DFT results

## triclinic Sc₆SbAs₃S₂ (space group P-1)
PBEsol results
DOS near EF (about ±0.4 eV): 0.325 states/eV per atom

## PbSnPo2 (space group R-3m), (11-20) surface, 9.2 Å film
optB88-vdW results
computed energy gap: 0.45 eV

## La3InO6 (space group Cmc21), P substituting for O (site 4 of 4), 1 in 24
PBEsol results
energy of substitution: 5.49 eV

## SrIrZnGa (space group R3m), neutral Sr vacancy, 32-atom cell
PBEsol results
DOS near EF (about ±0.4 eV): 0.482 states/eV per atom

## tetragonal Ag₂SbAlTe₄ (space group I-4), Zn atom occupying an Ag lattice site (site 2 of 2), 1/10 substitution
revPBE0 results
computed largest Eg near the Fermi energy: 0.895 eV
maximum spin magnetic moment on a single atom: 0.071 μ_B

## hexagonal YbZnSn (space group P6₃mc), (10-10) face, slab thickness = 11.9 Å
HSE06 results
computed energy gap: 0.00 eV
expt.: bulk YbZnSn (P63mc): band gap = 0 eV (metallic, no gap)

## monoclinic Na₆Np₂O₇N (space group Cm), intermediate defect pair
r2SCAN results
total spin moment per cell: 6 μ_B
maximum spin magnetic moment on a single atom: 2.276 μ_B

## monoclinic zinc silicon phosphide (space group C2)
HSE06 results
computed energy gap: 1.46 eV
expt.: ZnSiP2 (chalcopyrite, I-42d): band gap = 2.07 eV (pseudodirect)

## tetragonal YPt₂Pd (space group P4/mmm), neutral native Pd interstitial, calculated in a cell of 32 atoms
r2SCAN+SOC results
DOS near EF (about ±0.4 eV): 0.523 states/eV per atom

## PbZrO3 (space group Pbam), Sb substituting for Pb (8-fold site), 1 in 8
r2SCAN+rVV10 results
energy of substitution: 2.18 eV

## cubic TiIrCoSi (space group F-43m), As atom occupying a Si lattice site, 1/8 substitution
r2SCAN results
remark: not the ground state; doubtful: the moment doesn't fit the electron count, so bands are partly filled on this k-mesh
total spin moment per cell: 16.83 μ_B
maximum spin magnetic moment on a single atom: 1.669 μ_B

## Ti4V2C3N3 (space group P3m1), O substituting for N (site 2 of 3), 16.7% O
r2SCAN+rVV10 results
DOS near EF (about ±0.4 eV): 0.445 states/eV per atom

## monoclinic Y₃Sc₂AlN₆ (space group Cm), P atom occupying a N lattice site (next to 2 Al and 4 Y), 8.33% P doping
HSEsol results
computed largest Eg near the Fermi energy: 1.091 eV
computed HOMO-LUMO gap: 1.091 eV

## tetragonal CaPb₄S₅ (space group I4/m), neutral S monovacancy (next to 2 Ca and 4 Pb), 40-atom cell, chemical potentials of the pure elements
r2SCAN+rVV10+SOC results
remark: doubtful: it includes the strain energy of another functional's geometry
energy of formation: 3.13 eV

## low-pressure magnesium boron nitride, W atom occupying a Mg lattice site (3-fold site), 1/24 substitution
r2SCAN+rVV10 results
energy of substitution: 4.89 eV

## orthorhombic silver copper sulfide (space group Pnma), (100) face, slab thickness = 4.0 Å
BLYP+D3 results
remark: doubtful: it includes the strain energy of another functional's geometry
specific surface energy: 1.51 J m⁻²